1. MnFeAl (space group P4/nmm, #129): N12 DOS near EF (about ±0.4 eV) 1.068 states/eV per atom, spin polarisation near the Fermi level 23.31 %, maximum site-projected spin moment 1.714 μ_B
2. MoGeO4 (space group I4_1md, #109), (110)-oriented surface, t_film = 6.8 Å: LDA conduction band minimum below the vacuum level 5.16 eV
3. SrCoO6At (space group P312, #149), neutral O_{i}, cell size N_atoms = 27: DD-RSH-CAM (remark: doubtful: differences from other cells or methods may come from unequal k-meshes, smearings or other settings) maximum site-projected spin moment 1.489 μ_B
4. PtNi3Al4 (space group I4/mmm), neutral Al-on-Pt antisite, 32-atom cell, from the pure elements: optB88-vdW (remark: doubtful: it includes the strain energy of another functional's geometry) energy of formation 2.54 eV
5. Ca2CdO3 (space group Immm), (001) surface, 5.0 Å film: PBEsol ionization potential 2.99 eV
6. K2MnI6 (space group Fm-3m, #225): PET-OMat-S (machine-learned potential) formation energy from the elements -0.94 eV per atom
7. Hg2ZnTe3 (space group Cc, #9), (010)-oriented surface, t_film = 20.3 Å: PBEsol surface energy per unit area 0.25 J/m²
8. SmPtSn (space group P-62m), neutral Pt vacancy (next to 3 Sm and 6 Sn), 27-atom cell, from the pure elements: PET-OMat-S (machine-learned potential) energy of formation 2.37 eV
9. PbCdBr2I2 (space group C2/m, #12), 2D sheet, layer count 3: N12 (remark: doubtful) hole conductivity effective mass (directional harmonic mean) 0.742 m₀
10. RbLiWO4 (space group I-4), (100) surface, 5.8 Å film: HSE06 calculated bandgap energy 6.19 eV
11. Hg2Zn6SeS7 (space group Cm, #8), closely spaced impurity pair: DD-r2SCANH calculated largest gap near EF 2.297 eV, calculated E_gap (HOMO-LUMO) 2.297 eV
12. Ge4HfSnO8 (space group P2/m, #10), neutral v_{Ge} (site 2 of 2), cell size N_atoms = 42: DD-RSH-CAM (remark: doubtful: the result may have an error that comes from the set-up or the analysis) maximum site-projected spin moment 0.168 μ_B
13. Nb2CN (space group Imm2, #44): r2SCAN volume 11.2 Å^3/atom
14. In2AsSb (space group Pmc2_1, #26), neutral v_{Sb}, 32-atom simulation cell, with respect to the elemental phases: PBEsol (remark: doubtful) energy of formation 2.09 eV
15. TiNbMoZn (space group P4mm, #99): SevenNet-l3i5 (machine-learned potential) c44 24.56 GPa, ν_VRH 0.422, longitudinal acoustic velocity (polycrystalline average) 4.952 km s⁻¹, isotropic aggregate VS 1.818 km s⁻¹, Debye characteristic temperature from elastic data 242.4 K
16. Hf6CuAs2 (space group P31m, #157), neutral v_{Hf} (11-fold site), cell size N_atoms = 27: HSE06 DOS near EF (about ±0.4 eV) 0.571 states/eV per atom
17. Cs2GeF2Br3Cl (space group Fmm2, #42): r2SCAN volume 31.5 Å^3/atom
18. AlGa2PAs2 (space group C2/m, #12): MGGAC calculated bandgap energy 0.00 eV
19. MgLaYAl, (110) film, about 8 Å thick, with Ce for the outermost La: PBEsol (remark: doubtful) DOS near EF (about ±0.2 eV) 2.220 states/eV per atom
20. CuAgCdSnSe4 (space group C2): PET-OMat-S (machine-learned potential) volume 27.0 Å^3/atom
21. La2Pd6Al (space group R-3m, #166), (0001)-oriented surface, t_film = 11.6 Å: r2SCAN WF 4.13 eV
22. Cs2KRbTe2Se4 (space group Cm, #8): PBEsol formation energy from the elements -0.84 eV per atom
23. NbMo5Pt2 (space group P-4m2, #115), Zn_{Pt}, 1 in every 8 substituted: PBEsol DOS near EF (about ±0.4 eV) 0.972 states/eV per atom
24. CrAl (space group P4/nmm, #129), (100)-oriented surface, t_film = 11.9 Å: HSE06 (remark: doubtful: it includes the strain energy of another functional's geometry) surface energy per unit area 2.69 J/m²
25. Ag2GeS3 (space group Cmc21): HSE06 a-axis lattice constant 11.95 Å, unit-cell edge length b 7.056 Å, cell parameter along the c axis 6.440 Å, calculated density 4.705 g/cm3, nearest-neighbor distance averaged over all atoms 2.311 Å, mean separation ⟨d⟩ between germanium and its 4 closest neighbors 2.241 Å; vs experiment: a = 11.79, b = 7.075, c = 6.342 Å (powder XRD refinement, on the paper's own axes), density 4.82 g/cm³ (orthorhombic, experimental)
26. V3Ru4Zn (space group R-3m): PET-OMat-S (machine-learned potential) frequency of the lowest Γ-point optical mode (negative values denote imaginary frequencies) 127.0 1/cm
27. PdNiCuGa (space group I-4m2, #119), Sn_{Ga}, 1 in every 8 substituted: r2SCAN+SOC DOS near EF (about ±0.4 eV) 0.335 states/eV per atom
28. Ca2CuFeO3S, (100)-oriented film, with a thickness of about 8 Å: optPBE-vdW net magnetic moment μ 0.54 Bohr magnetons per atom
29. V5Ru6Si (space group Cmmm, #65), neutral Va_{V} (next to 8 Ru), cell size N_atoms = 36: r2SCAN mean radial displacement of the defect's first coordination shell (positive outward) -0.003 Å, maximum change in position of a host atom 0.117 Å
30. Sr2TiOsO6 (space group Fm-3m, #225): HSE03 DOS near EF (about ±0.4 eV) 0.452 states/eV per atom
31. Ba2VO4 (space group P21/c), P substituting for O (site 3 of 4), 1 in 16: B3PW91 calculated E_gap (HOMO-LUMO) 2.248 eV, M_tot per cell 3 μ_B, maximum site-projected spin moment 0.902 μ_B
32. Ga5Al3TeSe7 (space group P3m1, #156), Sb_{Se} (site 4 of 7), doped with 3.57% antimony: LDA (remark: doubtful) M_tot per cell 0.021 μ_B, maximum site-projected spin moment 0.002 μ_B